Q: What does DFT-LDA give for As substituting for Se (site 3 of 3) in In4Se3S (P63mc) (1 in 18) (remark: doubtful: it includes the strain energy of another functional's geometry)?
A: The substitutional energy is 1.61 eV.

Task: estimate the optB88-vdW result for the neutral point defect Ti_Nb (site 2 of 3) in Nb2TiC3 (C2/m, #12) (simulation box of 36 atoms).
Answer: mean density of states in a window of roughly ±0.4 eV centred on EF 0.343 states/eV per atom

Task: estimate the HSE06 hybrid DFT result for the (101) facet of NbFe4Pt5 (P4/mmm, #123) (thickness t = 10.8 Å).
Answer: vacuum work function 4.48 eV

Task: estimate the EAM (force field) result for the (101) facet of ZrTa2Al4 (I4/mmm, #139) (thickness t = 8.4 Å).
Answer: E_surf 1.16 J/m2

Q: What does DD-r²SCANH give for Ag2MnSnBr6 (R-3, #148)?
A: The net spin moment is 0.50 μB/atom.

Q: What does r²SCAN+D3(BJ)-ATM give for the (100) facet of CsSbF4 (C2, #5) (thickness t = 7.5 Å)?
A: The electron affinity is 2.18 eV.

Task: estimate the DFT (PBEsol) result for SrAu2SnS4 (I222, #23).
Answer: E_f -0.70 eV/atom

Task: estimate the PBEsol+D3 result for P substituting for Ge (site 1 of 5) in Sn3Si5C3Ge5 (Pm) (1 in 10).
Answer: mean density of states in a window of roughly ±0.4 eV centred on EF 0.144 states/eV per atom

Q: What does SevenNet-0 (machine-learned potential) give for the (100) facet of Ni2HfGe2 (I4/mmm, #139) (thickness t = 5.7 Å)?
A: The E_surf is 1.50 J/m2.

Q: What does HSE06 hybrid DFT give for Ti (Im-3m)?
A: The mean density of states in a window of roughly ±0.4 eV centred on EF is 1.696 states/eV per atom.

Task: estimate the DFT (PBEsol) result for a neutral Al vacancy (next to 4 Al, 4 Pt and 4 Ti) in Ti2PtAl3 (Cmmm) (36-atom cell, from the pure elements).
Answer: formation enthalpy 2.12 eV

Task: estimate the HSE06 hybrid DFT result for the point defect In_Ga in CsGaS3 (P21/c, #14) (on 1 of 8 sublattice sites).
Answer: calculated largest energy gap near the Fermi level 3.568 eV and calculated electronic gap between occupied and empty levels 3.568 eV
When undoped CsGaS3 (P21/c) is measured, the band gap is 2.78 eV (powder, optical absorption edge).

Task: estimate the vdW-DF2 result for a (110) surface slab of Hf3SiN (about 10 Å thick, orientation given in the ordered crystal's axes, with titanium in place of the outermost hafnium).
Answer: net spin moment 0.00 μB/atom

Q: What does r2SCAN meta-GGA give for the point defect Ag_Ni in Ni3In (P63/mmc, #194) (Ag doping level: 16.7%)?
A: The cell parameter a is 5.416 Å, the c lattice constant is 4.288 Å, the doped-site bond distance d_avg, averaged over the 12 nearest neighbours is 2.682 Å and the relative change in volume per atom is 6.645 %.

Task: estimate the optB88-vdW result for the point defect Pb_Sn in HfZr2SnSe8 (P-3m1, #164) (on 1 of 4 sublattice sites) (remark: doubtful: it includes the strain energy of another functional's geometry).
Answer: substitutional energy 1.03 eV

Q: What does PET-OMat-S (machine-learned potential) give for the neutral point defect In_Nb in NbMn4In (F-43m, #216) (relative to the pure elements, supercell of 24 atoms)?
A: The formation enthalpy is 2.32 eV.

Task: estimate the r2SCAN meta-GGA result for the (100) facet of TaRu2Ge (I4/mmm, #139) (thickness t = 10.3 Å).
Answer: mean density of states in a window of roughly ±0.2 eV centred on EF 0.704 states/eV per atom

Task: estimate the DFT (PBEsol) result for the (100) facet of Hf2ZrCN2 (Immm, #71) (thickness t = 9.7 Å).
Answer: mean density of states in a window of roughly ±0.2 eV centred on EF 0.375 states/eV per atom

Task: estimate the r²SCAN+SOC result for the neutral point defect V_Pt (site 1 of 3) in La4Pt3Zn (Pmm2, #25) (relative to the pure elements, supercell of 32 atoms) (remark: doubtful: it includes the strain energy of another functional's geometry).
Answer: formation enthalpy 2.35 eV

Q: What does OFR2 give for the point defect Ir_Co in CoSn2 (I4/mcm, #140) (on 1 of 8 sublattice sites) (remark: doubtful: it includes the strain energy of another functional's geometry)?
A: The substitutional energy is -0.59 eV.

Task: estimate the AM05 result for a neutral Sr-on-La antisite (site 3 of 3) in SrLa3Au4 (P4/mmm) (32-atom cell, from the pure elements) (remark: doubtful: it includes the strain energy of another functional's geometry).
Answer: formation enthalpy -0.03 eV

Task: estimate the PBE0-1/3 result for Pt4SeS3O16 (Imm2, #44) (remark: doubtful: the cell and its end members may not have kept one structure).
Answer: mixing energy relative to PtSeO4 and PtSO4 in the Cmcm structure 2.001 meV/atom

Q: What does r²SCAN+rVV10+SOC give for the (10-10) facet of FrSnAs (P63mc, #186) (thickness t = 3.7 Å) (remark: doubtful: it includes the strain energy of another functional's geometry)?
A: The E_surf is 0.45 J/m2.

Task: estimate the SOGGA result for Sr2AuCu (P21/m, #11).
Answer: mean density of states in a window of roughly ±0.2 eV centred on EF 0.546 states/eV per atom

Task: estimate the r2SCAN meta-GGA result for MnCo3Pt7Ni5 (Imm2).
Answer: mean density of states in a window of roughly ±0.4 eV centred on EF 0.816 states/eV per atom, degree of spin polarisation around EF -54.48 % and highest spin magnetic moment among all atomic sites 3.850 Bohr magnetons

Q: What does HSE06 hybrid DFT give for the point defect Re_Sr (8-fold site) in SrHfO3 (Cmcm, #63) (on 1 of 8 sublattice sites)?
A: The calculated largest energy gap near the Fermi level is 1.893 eV, the calculated electronic gap between occupied and empty levels is 1.886 eV, the net magnetic moment of the simulation cell (spin only) is 3 Bohr magnetons and the highest spin magnetic moment among all atomic sites is 1.690 Bohr magnetons.
In the lab, undoped SrHfO3 (cubic perovskite, Pm-3m) shows a band gap of 6.1 eV.

Task: estimate the r2SCAN meta-GGA result for the (100) facet of Pt2CuZn (I4/mmm, #139) (thickness t = 7.9 Å).
Answer: vacuum work function 5.00 eV

Q: What does PET-OMat-S (machine-learned potential) give for the point defect Mn_Zn in kesterite-type Cu2ZnSnS4 (on 1 of 4 sublattice sites)?
A: The substitutional energy is 0.35 eV.

Task: estimate the N12 result for the (11-20) surface of TaNbC2 (R3m) (4.6 Å film).
Answer: vacuum work function 3.58 eV

Task: estimate the DFT (PBEsol) result for the point defect Al_Ni in Ni3Si (Pm-3m, #221) (on 1 of 24 sublattice sites).
Answer: mean density of states in a window of roughly ±0.4 eV centred on EF 0.488 states/eV per atom

Q: What does optPBE-vdW give for the (11-20) facet of NiCu3Al3 (R3m, #160) (thickness t = 6.7 Å) (remark: doubtful: it includes the strain energy of another functional's geometry)?
A: The E_surf is 1.30 J/m2.

Q: What does r2SCAN meta-GGA give for the neutral point defect V_Pt (site 2 of 7) in Pt7PdGe2Si6 (Pm, #6) (simulation box of 32 atoms)?
A: The mean outward relaxation of the nearest neighbours around the defect is -0.108 Å and the largest host-atom relaxation distance is 0.366 Å.